DFT results

| compound | space group | case | functional | calculated bandgap [eV] | expt. |
|---|---|---|---|---|---|
| CoMnCTe | Pmn21 | (100) surface, 7.4 Å film | PBEsol | 0.00 | - |
| Tl3AsSe3 | R3m | - | GW (G0W0 from PBE) | 1.23 | band gap 1.3 eV |
| VAu4 | I4/m | (110) surface, 4.6 Å film | PBEsol | 0.00 | - |
| chalcopyrite MgN2Si | - | (110) surface, film thickness 9.8 Å | PBEsol | 2.57 | bulk MgN2Si (wurtzite-type superstructure, orthorhombic, Pna21): band gap 5.6 eV (powder, X-ray absorption and emission spectroscopy) |